crystal; symmetry; case; method; remark; result; expt.
Hg₂SiO₄; Pnma; gap: HSE06, wavelength: 589, thickness: 500; r2SCAN with independent particles and HSE06's gap; -; "spread of the onset of absorption between polarisations 0.19 eV; absorption coefficient at 589 nm 0.00 per μm; limiting solar efficiency of a film 500 nm thick 8.2 %; electronic permittivity by independent particles 3.72"; -
La3InO6; Cmc21; -; AMSET without the carriers' screening of phonons (r2SCAN's bands fitted to HSE06's, with spin-orbit coupling); -; "share of polar phonons in the pure crystal's scattering of electrons at 900 K 99 %; ratio of the best axis's peak power factor with electrons at 900 K by AMSET to the worst axis's at that doping 1.2; peak power factor with electrons at 900 K by AMSET along the best axis 1.9 μW/(cm K²); conductivity with 10¹⁹ electrons per cm³ at 900 K by AMSET 7 S/cm; mobility with 10¹⁹ electrons per cm³ at 900 K by AMSET 5 cm²/(V s)"; -
Mg₂VN₃ (magnesium vanadium nitride); Cmc2₁; -; r2SCAN+rVV10; -; formation energy -1.20 eV per atom; -
Mg2ZnSe2S; Cmc21; -; DD-RSH-CAM with spin-orbit coupling; -; theoretical band gap 4.32 eV; -
LiNbO3-type ZnSnO₃; -; -; HSE06; -; theoretical least direct gap 3.13 eV; band gap = 3.4 eV
Zr2TaC; R-3m; -; linear response in r2SCAN; -; electron-phonon coupling λ in r2SCAN 0.94; -
Sm₅Pt₂Te₂ (samarium platinum telluride); Cmce; -; r2SCAN; -; "shear modulus 24 GPa; Young's modulus 65 GPa"; -
Ca₂AlPN₄; Pmmn; -; HSE06; -; "theoretical least direct gap 2.58 eV; density 3.31 g/cm³; energy above competing phases 166 meV/atom"; -
YCu4Be; P-6m2; -; r2SCAN; -; "shear modulus 46 GPa; Young's modulus 123 GPa"; -
chalcopyrite AgGaSe₂(211) surface; -; -; r2SCAN+rVV10; -; surface energy 0.59 J/m²; -
Zr₂CuGe₄ (zirconium copper germanide); Cmcm; -; phonons alone in r2SCAN, at 300 K; -; mean free path of electrons at 300 K 8.8 nm; -
Zr6FeSn2; P-62m; (10-10) surface; r2SCAN; -; surface energy 1.57 J/m²; -
YSc₂S₄ (yttrium scandium sulfide); Cmmm; -; r2SCAN; -; volume 21.0 Å³ per atom; -
CrPd2Cu; P4/mmm; (111) surface; r2SCAN; -; work function 4.70 eV; -
DyFe₂B₂ (dysprosium iron boride); I4/mmm; -; r2SCAN; "4f moments left out; the magnetic order is undecided"; net magnetic moment 0.60 μB per atom; -
Ca₂AlF₇ (calcium aluminum fluoride); Pnma; -; r2SCAN+rVV10; -; volume 12.6 Å³ per atom; volume = 12.84 Å³/atom (diffraction)